Calculated properties

* K4CdAsP in R3m: DFT (PBEsol) softest optical mode frequency at q = 0 (negative if unstable) 43.87 cm⁻¹
* CdZn4Te5 in I-4m2: PBE+D4 calculated E_g 1.12 eV
* MnNiV2O6 in P-1: DFT (r2SCAN) highest spin magnetic moment among all atomic sites 4.430 μ_B
* Cs2InCuO2 in C2/m, on the lattice of Cs2AgCuO2: hybrid DFT (HSE06) calculated E_g 0.00 eV
* Ba2PbSnO6 in P4/mmm, (001) biaxial strain, ε_∥ = +3%, ε_⊥ = 0: DFT (PBE) (remark: doubtful) density of states within about 0.2 eV of the Fermi energy 0.147 states/eV per atom
* HfZrTi2Se8 in C222, (010) plane strained biaxially by -0.75%: DFT (LDA) calculated E_g 0.00 eV
* Li2Al2SiGe3O12 in P1, +1.6% [100] uniaxial strain: DFT (PBE) conduction-band effective mass 0.44 m₀
* tetragonal PbTiO3 in P4mm, +1.6% biaxial strain in the (001) plane: DFT (PBE) (remark: doubtful: it relaxed to a cell whose proportions differ from the given one's by over 8%) softest optical mode frequency at q = 0 (negative if unstable) 96.17 cm⁻¹
* β-lithium metatitanate in C2/c, (100) biaxial strain, ε_∥ = +2%, ε_⊥ = 0: rigid-ion Morse (force field) strain energy E_s 5.712 meV/atom, average of the two in-plane principal stresses (tension taken as positive) 4.740 GPa
* CaCdCl4, atomically thin sheet, uniaxial strain ε_yy = -3%, y in-plane and ⊥ shortest lattice vector: DFT (PBE) strain energy E_s 3.577 meV/atom, uniaxial stress (tension positive) -0.687 N/m
* TaC (tantalum monocarbide) in P63/mmc: CHGNet 0.3.0 (machine-learned potential) atomic volume 13.3 A^3/atom; vs expt.: TaC (Fm-3m): volume 11.04 Å³/atom (diffraction)
* ZB gallium(III) arsenide, in the AlAs lattice: DFT (r2SCAN) calculated minimum direct energy gap 0.897 eV; vs expt.: unstrained GaAs (sphalerite, F-43m): band gap 1.43 eV (at Γ)